{"formula": "(101) beta-tin surface", "measured": "Sn (white tin, I41/amd): work function = 4.4 eV", "xc": "r2SCAN", "vacuum work function [eV]": 4.20}
{"formula": "reedmergnerite (NaSi3BO8)", "measured": "bulk modulus = 69.8 GPa (triclinic feldspar, B ordered in T1o, single crystal, 300 K, high-pressure single-crystal X-ray diffraction)", "xc": "r2SCAN", "bulk modulus K [GPa]": 76}
{"formula": "hexagonal Th3C2Cl", "sg": "P63/mmc", "xc": "the Boltzmann equation for a metal (r²SCAN, scaled by Ziman's formula, with PBEsol's spin-orbit correction)", "phonon-limited resistivity at 77 K from the Ziman formula (r2SCAN, including any spin-orbit correction) [μΩ·cm]": 16.24}
{"formula": "tetragonal TiPd2Al3", "sg": "P4/mmm", "xc": "r2SCAN", "crystallographic density D_x [g/cc]": 6.37, "ΔE vs. competing phases [meV/atom]": 30, "cohesive energy per atom [eV/atom]": 4.69, "DOS(E_F) [per eV per atom]": 0.38}
{"formula": "NaCaBO3", "sg": "Pc", "xc": "r2SCAN", "average volume per atom [Å³ per atom]": 11.9}
{"formula": "Cu5Si", "sg": "P-62m", "xc": "r²SCAN with the coupling to phonons", "linear specific heat coefficient γ_el (r2SCAN, incl. any SOC correction) [mJ/(mol K²)]": 5.82}
{"formula": "monoclinic LaBi5O9", "sg": "Cm", "xc": "HSE06", "valence-band DOS effective mass m_d* from HSE06 [m₀]": 8.16, "N_v*K* for holes (HSE06)": 5.3, "smallest principal hole effective mass (HSE06) [m₀]": 0.91, "HSE06 minimum direct VB1–VB2 splitting near the VBM [eV]": 0.30, "assured HSE06 complexity factor for holes": 4.6, "assured hole density-of-states effective mass (HSE06) [m₀]": 6.58}
{"formula": "rhombohedral MnVS3", "sg": "R-3", "xc": "r2SCAN", "ΔE_f [eV/atom]": -1.04}
{"formula": "orthorhombic Er4CdS2", "sg": "Cmcm", "xc": "r2SCAN", "remark": "4f moments left out", "net spin moment [Bohr magnetons per atom]": 0.00}
{"formula": "(001) tetragonal RbSrNb2O6 surface", "sg": "P4/mmm", "xc": "r2SCAN", "γ_surf [J/m²]": 0.84}
{"formula": "triclinic PdTeIBr", "sg": "P-1", "xc": "r²SCAN+rVV10", "lattice thermal conductivity along the most conductive direction at 300 K (BTE, r2SCAN) [W/m·K]": 2.15}
{"formula": "rhombohedral Sc7NCl12", "sg": "R-3", "xc": "r2SCAN", "maximum on-site magnetic moment [μ_B]": 0.30, "magnetization [T]": 0.00, "Fermi-level spin polarization magnitude [%]": 68, "E(lowest non-FM order) − E(FM) [meV per magnetic atom]": 19}